* tetragonal ordered Sn<sub>0.125</sub>Ge<sub>0.75</sub>Si<sub>0.125</sub> [I-4], +2% biaxial strain in the (001) plane: PBEsol strain energy 6.623 meV/atom, mean in-plane normal stress in the tension-positive convention 2.178 GPa
* HfMoSi2C4 [P3m1], +1% biaxial strain in the (0001) plane: r2SCAN+SOC volume 12.5 Å^3/atom
* Li2RbPS4 [No. 121]: PBEsol volume 21.9 Å^3/atom
* rock-salt MgSe, -4.5% uniaxial strain along [111]: r²SCAN ε<sub>s</sub> 15.7
* rhombohedral Al<sub>3</sub>Ga<sub>2</sub>P<sub>3</sub>Sb<sub>2</sub> [R3m]: SevenNet-l3i5 (machine-learned potential) E<sub>f</sub> -0.35 eV per atom
* rhombohedral Ge<sub>5</sub>SSe<sub>2</sub>Te<sub>2</sub> [R3m]: vdW-DF2 computed E<sub>g</sub>^dir 1.001 eV
* tetragonal Ni<sub>2</sub>Ce<sub>3</sub>O<sub>6</sub> [I4/mmm]: PBEsol maximum local spin moment 0.529 μB
* rhombohedral AlScPAs [R3m], -0.5% biaxial strain in the (11-20) plane: r²SCAN volume 24.3 Å^3/atom
* BeZn4S5 [I-4m2], +2.4% biaxial strain in the (001) plane, other dimensions held: PBEsol ε<sub>s</sub> 9.3
* Zr2VCN [C2]: PBEsol incompressibility 220 GPa
* CrZnAl2 [I-4m2], on the lattice of WZnAl2: PBEsol (remark: without LO-TO splitting) ω<sub>max</sub>(Γ) 310 cm-1
* monoclinic Sr<sub>2</sub>Ba<sub>2</sub>AsSbI<sub>2</sub> [P2/m]: LDA (remark: doubtful: it includes the strain energy of another functional's geometry) E<sub>f</sub> -1.53 eV per atom
* ScZrCoZn [P4mm], +3% shear strain between [001] and [100]: PBEsol+DMFT largest local d moment surviving at long times in the paramagnet 0.481 μB, max. instantaneous d moment 1.503 μB, mass enhancement factor 1.380
* trigonal ordered GaTe<sub>0.75</sub>Se<sub>0.25</sub> [P3m1]: r2SCAN+D3(BJ) (remark: doubtful) CBM effective mass 0.16 m_e
* rhombohedral Be<sub>5</sub>Cd<sub>2</sub>Te<sub>7</sub> [R3m]: r²SCAN D<sub>calc</sub> 5.314 g/cc, mean NN distance 2.493 Å, unit cell dimension a 4.156 Å, unit cell dimension c 72.89 Å, Be-site bond length averaged over the 4 nearest neighbours 2.499 Å
* tetragonal VNbO<sub>5</sub> [P4/nmm], at 9 GPa: PBEsol volume 12.3 Å^3/atom
* hexagonal Al<sub>5</sub>NiLa<sub>3</sub> [P-62m]: SevenNet-0 (machine-learned potential) isotropic shear modulus μ (Hill approximation) 23.70 GPa, Young's modulus (Voigt–Reuss–Hill average) 63.10 GPa, elastic constant C<sub>11</sub> 81.38 GPa, elastic constant C<sub>12</sub> 46.13 GPa, elastic constant C<sub>13</sub> 50.78 GPa, elastic constant C<sub>33</sub> 110.0 GPa
* CuAlF5 [Immm]: MACE-MPA-0 (machine-learned potential) volume 11.9 Å^3/atom
* cubic FeLaF<sub>6</sub> [Fm-3m], +1.6% biaxial strain in the (110) plane, other dimensions held: HSE06 maximum local spin moment 4.304 μB, strain energy 5.392 meV/atom, mean in-plane normal stress in the tension-positive convention 2.682 GPa
* Zr2VZn [P4/mmm]: MACE-MPA-0 (machine-learned potential) volume 18.5 Å^3/atom
* cubic CuO [F-43m], +1.2% uniaxial strain along [110]: MS-B86bl volume 11.5 Å^3/atom; vs experiment: unstrained CuO (C2/c): volume = 10.13 Å³/atom (diffraction)
* tetragonal Pt<sub>5</sub>Ir [P4/mmm]: r²SCAN volume 15.1 Å^3/atom
* orthorhombic ordered Ga<sub>0.5</sub>Al<sub>0.5</sub>P [Pmm2]: r2SCAN+D4 E<sub>f</sub> -0.63 eV per atom
* hexagonal Ca<sub>6</sub>SeS<sub>5</sub> [P-62m]: r²SCAN E<sub>f</sub> -2.36 eV per atom
* InNb<sub>2</sub>C MAX phase [P6<sub>3</sub>/mmc]: TPSS volume 15.9 Å^3/atom
* rhombohedral W<sub>3</sub>NbTi<sub>2</sub>N<sub>6</sub> [R3]: PET-OMat-S (machine-learned potential) (remark: without LO-TO splitting) ω<sub>max</sub>(Γ) 603 cm-1
* SrZnOTe [P63mc]: r2SCAN+D3(BJ)-ATM computed VBM–CBM gap 2.54 eV
* tetragonal PtBa<sub>2</sub>H<sub>4</sub> [I4/mmm]: PET-OMAD-S (machine-learned potential) isotropic shear modulus μ (Hill approximation) 13.93 GPa, Young's modulus (Voigt–Reuss–Hill average) 37.07 GPa, elastic constant C<sub>11</sub> 60.36 GPa, elastic constant C<sub>12</sub> 33.01 GPa, elastic constant C<sub>13</sub> 20.79 GPa, elastic constant C<sub>33</sub> 59.15 GPa
* YGaCO [R-3m], -1.5% uniaxial strain along [1-100]: DD-r2SCANH computed E<sub>g</sub>^dir 2.738 eV
* CdMg2SO2 [Cm]: MACE-MPA-0 (machine-learned potential) E<sub>f</sub> -1.76 eV per atom
* L10 PtFe [P4/mmm], +3% uniaxial strain along [100], other dimensions held: HSE12s lowest zone-center optical phonon frequency (negative if imaginary) 149.7 cm-1
* hexagonal In<sub>3</sub>Co<sub>3</sub>Pd<sub>2</sub> [P-62m]: SOGGA11 DOS near E<sub>F</sub> (about ±0.2 eV) 1.165 states/eV per atom, spin polarisation of the electronic states near the Fermi level -68.53 %, maximum local spin moment 1.383 μB